Simulation summary

DFT-PBEsol predicts that L12 Al3Y has a phonon-limited resistivity at 300 K of 8.1 μΩ cm.

HISS predicts that orthorhombic Mo2IrRh (Cmmm) has a density of states within about 0.2 eV of the Fermi level of 0.353 states/eV per atom and a mean Fermi velocity of 8.587 10⁵ m/s.

PET-MAD-S 1.6 (machine-learned potential) predicts that NbTeS (P2/m) (remark: doubtful: it includes the strain energy of another functional's geometry) has an energy of mixing from NbTe2 and NbS2 in the P-3m1 structure of 1.407 meV/atom.

hybrid DFT (HSE06) gives tetragonal La2Zr2O5Te2 (I4/mmm) a volume of 21.0 Å³/atom.

SG4 predicts that GaAlS2Se (Cm) (+0.5% biaxial strain in the (100) plane) (remark: without LO-TO splitting) has a highest zone-center phonon frequency of 488 cm-1.

r2SCAN+SOC predicts that hexagonal ordered Ti2Ga0.5Al0.5N (P-6m2) has a computed band gap of 0.00 eV.

PET-OMat-S (machine-learned potential) predicts that orthorhombic CaZnGa2Si (Imm2) has a volume of 19.6 Å³/atom.

hybrid DFT (HSE06) gives stannite Cu2ZnSiTe4 (I-42m) (+0.75% uniaxial strain along [110]) a computed smallest direct gap of 1.125 eV, an energy relative to the unstrained cell of 0.280 meV/atom and a uniaxial stress, positive in tension of 0.410 GPa. In experiments on unstrained Cu2ZnSiTe4 (tetragonal, I-42m), the band gap is 1.47 eV.

vdW-DF-cx gives hexagonal Sb2Te (+0.75% biaxial strain in the (10-10) plane) a density of states within about 0.2 eV of the Fermi level of 0.077 states/eV per atom, an energy relative to the unstrained cell of 0.735 meV/atom and a mean in-plane stress, positive in tension of 0.451 GPa.

SCAN+rVV10 predicts that tetragonal RbGaTe2 (I4/mcm) has a formation energy of -0.77 eV/atom.

AM05 predicts that rhombohedral BaPdBi2O6 (R3) (remark: doubtful: it includes the strain energy of another functional's geometry) has a formation energy of -1.20 eV/atom.

DFT (r2SCAN) predicts that monoclinic Sr6AsN (C2/m) (-3% uniaxial strain along [100]) has a lattice constant a of 7.148 Å, a lattice constant b of 13.11 Å, a lattice constant c of 7.120 Å, a density of 3.200 g/cm³, a mean distance to the nearest neighbour of 2.711 Å and a shortest distance from N to its first shell of neighbours of 2.634 Å.

PET-OMAD-S (machine-learned potential) predicts that monoclinic PNO (Cc) has a volume of 12.8 Å³/atom.

DFT (r2SCAN) predicts that tetragonal BaAgGa6 (P4/mmm) has a formation energy of -0.32 eV/atom.

DFT-PBEsol gives tetragonal Ba2ZnAgN (P4/mmm) (remark: without LO-TO splitting) a highest zone-center phonon frequency of 630 cm-1.

DFT-PBEsol predicts that tetragonal B2NP (I-42d) has a bulk modulus of 243 GPa.

PET-MAD-S 1.6 (machine-learned potential) gives monoclinic TiSnSe2Te2 (C2/m) (remark: doubtful: it relaxed to a cell whose proportions differ from the given one's by over 8%) a lowest optical phonon at the zone centre (negative if imaginary) of 29.13 cm⁻¹.

hybrid DFT (HSE06) predicts that tetragonal TaZnBi (I4/mmm) has a computed band gap of 0.00 eV.

DFT (LDA) predicts that orthorhombic Sc2NiAs (Amm2) has a lowest optical phonon at the zone centre (negative if imaginary) of 124.8 cm⁻¹.

hybrid DFT (HSE06) gives ScZrRuCo (P4mm) a density of states within about 0.4 eV of the Fermi level of 0.311 states/eV per atom.

DFT-PBEsol gives tetragonal KInS2 (I-4m2) an elastic constant C13 of 17.91 GPa, an elastic constant C33 of 60.45 GPa, an elastic constant C44 of 12.91 GPa, a Poisson's ratio (Hill average) of 0.309, a longitudinal speed of sound in a polycrystal of 3.922 km/s and a transverse speed of sound in a polycrystal of 2.063 km/s.

r2SCAN+SOC gives monoclinic Ag2CdSiSTe3 (Cm) a mean electron effective mass of 0.12 m_e.

DFT (r2SCAN) predicts that TeSeO4 (Ima2) has a volume of 15.7 Å³/atom. Measurements on TeSeO4 (P1) find a volume of 15.14 Å³/atom (diffraction).

r2SCAN+D3(BJ) predicts that monoclinic Y3H3I2ClBr3 (Cm) (on the lattice of Ac3H3I2ClBr3) (remark: without LO-TO splitting) has a highest zone-center phonon frequency of 1097 cm-1.